Calculated properties

cubic Cd₃BaS₄ (Pm3̄m, No. 221) by MACE-MPA-0 (machine-learned potential) -> Voigt–Reuss–Hill shear modulus 22.90 GPa, Hill-averaged Young's modulus 60.16 GPa, stiffness matrix element C11 94.06 GPa, stiffness matrix element C12 33.75 GPa, stiffness matrix element C44 19.02 GPa
zinc-blende CdS (F4̄3m, No. 216) by PET-OMat-S (machine-learned potential) -> Voigt–Reuss–Hill shear modulus 18.39 GPa, Hill-averaged Young's modulus 49.50 GPa, stiffness matrix element C11 67.71 GPa, stiffness matrix element C12 46.44 GPa, stiffness matrix element C44 26.53 GPa, VRH Poisson's ratio 0.346; vs expt.: CdS (P63mc): Poisson's ratio = 0.364 (isotropic average of measured elastic constants); CdS (hexagonal, P63mc): shear modulus = 15 GPa (293 K, polycrystal average from single-crystal data), Young's modulus = 42 GPa (293 K, polycrystal average from single-crystal data)